formula & space group & case & functional & theoretical bandgap energy [eV] & measured \\
\hline
(010) Fe$_{4}$Pd$_{3}$Ni surface & #12 & 6.8 Å film & r2SCAN meta-GGA & 0.00 & - \\
Ag$_{3}$Al & - & slab model of the (11$\bar{2}$0) surface, about 9 Å thick, with Au for the outermost Ag & HSE06 hybrid DFT & 0.00 & - \\
Ca$_{2}$Pd$_{4}$InSn & #164 & - & HSE06 hybrid DFT & 0.00 & - \\
ordered Cd$_{0.5}$Hg$_{0.5}$Te & - & slab model of the (001) surface, about 12 Å thick (on the ordered crystal's own axes), with Se for the outermost Te & DFT (PBEsol) & 0.69 & - \\
TiAgZnIn & P4mm & (110) surface, 4.2 Å film & HSE06 hybrid DFT & 0.00 & - \\
GdYNb2O8 & I-4m2 & - & N12-SX & 5.68 & - \\
PdSnSe3 & P21/m & sheet, 2 layers & HSE06+D3(BJ) & 0.00 & - \\
Mg$_{2}$V$_{2}$O$_{7}$ & #12 & - & HISS & 4.84 & - \\
(010) Fe$_{5}$PtPdNi$_{3}$ surface & #38 & 7.2 Å film & BLYP & 0.00 & - \\
Fe$_{4}$CoPt$_{2}$Ni & #99 & - & r2SCAN meta-GGA & 0.00 & - \\
W2Mo & Cmcm & (001) surface, 8.9 Å film & LDA (VWN) & 0.00 & - \\
Nb5IrRh4 & P4/mmm & (110) surface, 6.0 Å film & r2SCAN+D3(BJ)-ATM & 0.00 & - \\
SnTe2 & Pa-3 & - & HSE06 hybrid DFT & 0.00 & - \\
(10$\bar{1}$0) Y$_{6}$MnAs$_{2}$ surface & #189 & 6.7 Å film & r2SCAN meta-GGA & 0.00 & - \\
ordered Sn$_{0.6}$Ge$_{0.4}$ & #74 & - & HSE06 hybrid DFT & 0.00 & - \\
(100) Ag$_{2}$GeO$_{3}$ surface & #36 & 4.8 Å film & HSE06 hybrid DFT & 2.65 & bulk Ag2GeO3 (phase not stated): band gap 1.8 eV \\
ordered MoTe$_{1.5}$Se$_{0.5}$ & - & two-dimensional structure & DFT (PBEsol) & 1.23 & - \\
CaCuSi$_{2}$ & #63 & - & HISS & 0.00 & - \\
(11$\bar{2}$0) AuIn$_{2}$SnBi surface & #156 & 6.8 Å film & HSE06 hybrid DFT & 0.00 & - \\
SrGaAlSe4 & P4/nbm & (100) surface, 7.7 Å film & HISS & 3.83 & - \\
(100) Ca$_{2}$PdH$_{4}$ surface & #139 & 7.0 Å film & HSEsol & 0.29 & - \\
ordered SnTe$_{0.25}$S$_{1.75}$ & #156 & two-dimensional structure, 1 layer & DFT-LDA & 0.76 & - \\
(010) Mg$_{2}$ZrIr$_{3}$ surface & #65 & 6.7 Å film & HSE06 hybrid DFT & 0.00 & - \\
(0001) Co$_{3}$Zn$_{2}$Ge$_{2}$ surface & #166 & 6.4 Å film & HSE06 hybrid DFT & 0.00 & - \\
Pt$_{6}$Al$_{3}$In$_{5}$Si & #146 & - & r2SCAN meta-GGA & 0.00 & - \\
Ga5P4As & I-4m2 & (100) surface, 3.9 Å film & HSE06 hybrid DFT & 2.49 & bulk Ga5P4As (alloy, F-43m): band gap 2.2 eV (300 K) \\
Hf2TiC2 & C2/m & (010) surface, 9.2 Å film & r2SCAN meta-GGA & 0.00 & - \\
TiIrAu & - & slab model of the (100) surface, about 13 Å thick (on the ordered crystal's own axes), with Ag for the outermost Au & DFT (PBEsol) & 0.00 & - \\
IrBiP & #14 & - & HSE12s & 0.38 & - \\
SnWMoSe$_{5}$S & #8 & - & rev-vdW-DF2 & 0.00 & - \\
(11$\bar{2}$0) Au$_{3}$Sb$_{2}$ surface & #166 & 5.9 Å film & HSE06 hybrid DFT & 0.00 & - \\
In$_{2}$GaP$_{3}$ & #115 & - & DFT (PBEsol) & 0.76 & - \\